Calculated properties

formula  symmetry  functional  volume per atom [Å^3/atom]  measured
Mn3Te4  Fd-3m  r²SCAN  28.4  -
V2F9  P1  r2SCANh  12.9  -
orthorhombic Hf2ZrO6  Pmn2_1, #31  r²SCAN  11.2  -
RbBr3  Pnma  r²SCAN  36.1  -
orthorhombic Re4B3  Pnma, #62  r²SCAN  10.9  -
triclinic LuCr2O7  P1, #1  r2SCAN+U  19.5  -
monoclinic RbBiO2  C2/c, #15  r2SCAN+U  21.4  -
tetragonal CaSiAs2  I-42d, #122  r2SCAN+rVV10  23.7  -
Li3AuS2  Ibam  r²SCAN  17.1  volume = 17.04 Å³/atom (153 K, diffraction)
Li2Ni6B  P4/mmm  r²SCAN  10.6  -
ZrCuSiAs-type LaZnAsO  P4/nmm  r2SCAN+rVV10  18.7  -
tetragonal CaBe5N4  I-4, #82  GGA-PBE  7.8  -
cubic Cs2NiHgH6  Fm-3m, #225  r2SCAN+rVV10  16.6  -
orthorhombic KBaFeO3  Cmce, #64  r2SCAN+U  17.9  volume = 17.81 Å³/atom (diffraction)
rhombohedral CsSnCl3  R3m, #160  r²SCAN  35.6  CsSnCl3 (Pm-3m): volume = 33.35 Å³/atom (diffraction)
hexagonal Rb2Nb3Re3Te6  P-6, #174  r²SCAN  29.1  -
GdPd  Cmcm  r²SCAN  22.9  volume = 22.41 Å³/atom (diffraction)
Ta2WGeC  Cmcm  r²SCAN  14.3  -
SiH3I  P21/c  r2SCAN+rVV10  19.0  volume = 19.59 Å³/atom (diffraction)
monoclinic K2CuBeCl6  P2_1/m, #11  r2SCAN+rVV10  24.7  -
rhombohedral CuOCN  R3m, #160  r2SCAN+rVV10  12.3  -
orthorhombic CaInI3  Cmcm, #63  r2SCAN+rVV10  38.8  -
orthorhombic Li2GeO3  Imm2, #44  r²SCAN  10.4  Li2GeO3 (Cmc21): volume = 10.66 Å³/atom (diffraction)
triclinic CuNbBr6  P1, #1  r2SCAN+D4  29.2  -